DFT results

In5Ga3Te8 (space group No. 5), +0.75% shear strain between [100] and [010] by DFT (LDA) -> calculated electronic band gap 0.2 eV
BeGeS3 (space group No. 160), -2.4% biaxial strain in the (0001) plane by PBE+D3(BJ) -> calculated electronic band gap 0.6 eV
In2GaAlN4 (space group No. 8), +1.5% uniaxial strain along [100] by AM05 -> calculated electronic band gap 0.5 eV
Al5GaSb6 (space group No. 157) by HSE06@PBE -> calculated electronic band gap 1.3 eV
hexagonal GaTe by PBE0@PBE -> calculated electronic band gap 1.2 eV; vs experimental value: GaTe (P63/mmc): smallest direct gap 1.45 eV (film, optical transmission)
KLaTi2O6 (space group No. 123), -3% uniaxial strain along [100] by DFT (LDA) -> calculated electronic band gap 1.9 eV
In2GaAl5N8 (space group No. 156), -1.6% biaxial strain in the (0001) plane by DFT (PBE) -> calculated electronic band gap 0.8 eV
GaAl2N3 (space group No. 21), at 5 GPa by DFT (PBEsol) -> calculated electronic band gap 3.2 eV; vs experimental value: GaAl2N3 (alloy, P63mc): band gap 4.87 eV (film, optical transmittance and reflectance)